In experiments on Cs2CuF6 (Fm-3m), the volume is 19.41 Å³/atom (diffraction). When Cs2CuF6 in I4/mmm is calculated with HSE06, the mean atomic volume is 21 Å^3/atom. Experimentally, AgK2Sb (C2221) has a volume of 33.97 Å³/atom (diffraction). When AgK2Sb in Cmcm is calculated with r2SCAN+rVV10, the mean atomic volume is 33 Å^3/atom. We ran PBE on FeH6MnNa2 in Fm-3m and found that its mean atomic volume is 9 Å^3/atom. We ran r2SCAN+U on F7GaLiMn in C2 and found that its mean atomic volume is 11 Å^3/atom. We ran PBE on CaI2 in P-3m1 and found that its mean atomic volume is 47 Å^3/atom. Experiment gives CoF3 (R-3c) a volume of 12.09 Å³/atom (diffraction). We ran r2SCAN+U on CoF3 in C2/m and found that its mean atomic volume is 13 Å^3/atom. We ran r2SCAN+U on O7Sc2V2 in C2/m and found that its mean atomic volume is 13 Å^3/atom. When C15b Cu4MgSn is calculated with r²SCAN, the mean atomic volume is 14 Å^3/atom. We ran r2SCAN+rVV10 on Ca(H2SO4)(SO4)·H2O in P-1 and found that its mean atomic volume is 11 Å^3/atom. We ran PBE on Ni2RhTe2 in P2_1/m and found that its mean atomic volume is 18 Å^3/atom. In experiments on CuCN2 (Cmcm), the volume is 10.86 Å³/atom (diffraction). When CuCN2 in Cmcm is calculated with r²SCAN, the mean atomic volume is 11 Å^3/atom. When B4Re5V3 in Amm2 is calculated with r²SCAN, the mean atomic volume is 11 Å^3/atom. We ran r²SCAN on KTlBr2 in P4/mmm and found that its mean atomic volume is 37 Å^3/atom. We ran r²SCAN on Co3Ge5Y2 in Ibam and found that its mean atomic volume is 16 Å^3/atom. When Ca3Mg3N4 in P3m1 is calculated with r2SCAN+rVV10, the mean atomic volume is 14 Å^3/atom. We ran r²SCAN on C2Ca5La in P4/nmm and found that its mean atomic volume is 33 Å^3/atom. We ran r²SCAN on BaCdZn in P63/mmc and found that its mean atomic volume is 31 Å^3/atom. When Cl5H9N2V2 in Pm is calculated with r2SCAN+rVV10, the mean atomic volume is 13 Å^3/atom. When LaPt2Sn2 in P4/nmm is calculated with PBE, the mean atomic volume is 23 Å^3/atom. We ran r²SCAN on Fe2CrVO6 in R-3 and found that its mean atomic volume is 10 Å^3/atom. When HoS3Sc in R32 is calculated with PBEsol, the mean atomic volume is 22 Å^3/atom. In the lab, CaN2Si (Pbca) shows a volume of 12.11 Å³/atom (150 K, diffraction). We ran r2SCAN+rVV10 on CaN2Si in I-42d and found that its mean atomic volume is 12 Å^3/atom. When ScNiAs in P63mc is calculated with r²SCAN, the mean atomic volume is 16 Å^3/atom. We ran r²SCAN on ClMn in R-3m and found that its mean atomic volume is 22 Å^3/atom.